Simulation summary

vdW-DF3-opt1 gives trigonal Si2CGe (#156) a cell volume per atom of 15.2 Å³/atom.
PBEsol gives SrO2 (Pa-3) a softest optical mode frequency at q = 0 (negative if unstable) of 75.65 1/cm, an average high-frequency dielectric constant of 3.254, a long-wavelength index of refraction (isotropic average) of 1.804 and an optical anisotropy Δn (n_e − n_o) of 0.000.
LDA predicts that rhombohedral tantalum(IV) sulfide (TaS2) (#166) (ε_[1-100] = -0.8%, uniaxial) has a cell volume per atom of 18.4 Å³/atom. Measurements on unstrained TaS2 (Fmm2) find a volume of 35.06 Å³/atom (diffraction).
r²SCAN gives tetragonal MgB2GeN4 (#121) a calculated lowest direct bandgap of 3.722 eV.
LDA gives NbAgGa2 (P4/mmm) a D(E) averaged from about 0.2 eV below to about 0.2 eV above E_F of 0.296 states/eV per atom.
PET-OMat-S (machine-learned potential) gives trigonal In6PAs3Sb2 (#156) (remark: without LO-TO splitting) a highest optical phonon frequency at Γ of 283 1/cm.
r²SCAN+D3(BJ) predicts that TaNb3Se2 (P4mm) (-1.5% biaxial strain in the (001) plane) has a relative change in the (001) interplanar spacing of 1.339 %.
PBEsol predicts that trigonal KCdSbBr6 (#149) (remark: doubtful) has a direction-averaged hole mass m_h (harmonic mean) of 4.253 mₑ.
HSE06 predicts that tetragonal BaPt2Zn2 (#139) (at 1 gigapascals) has a softest optical mode frequency at q = 0 (negative if unstable) of 63.94 1/cm.
LDA predicts that Ge3C (P-4m2) has a D(E) averaged from about 0.2 eV below to about 0.2 eV above E_F of 0.092 states/eV per atom.
HSE06 predicts that wurtzite magnesium sulphide (#186) has a calculated electronic band gap of 4.53 eV.
DD-r²SCANH predicts that tetragonal MgZnS2 (#115) ((001) in-plane biaxial strain of -1%) has a calculated electronic band gap of 4.53 eV.
PBEsol predicts that orthorhombic SrMgZn2F8 (#65) has an average high-frequency dielectric constant of 2.328 and a long-wavelength index of refraction (isotropic average) of 1.526.
rVV10 predicts that hexagonal NbSnS2Se2 (#187) (remark: without LO-TO splitting) has a highest optical phonon frequency at Γ of 345 1/cm.
LDA gives trigonal Mo3Cu2Al3 (#156) a D(E) averaged from about 0.2 eV below to about 0.2 eV above E_F of 0.660 states/eV per atom.
HSEsol gives ScGaN2 (Pmn21) (on the lattice of ScInN2) a calculated electronic band gap of 2.87 eV.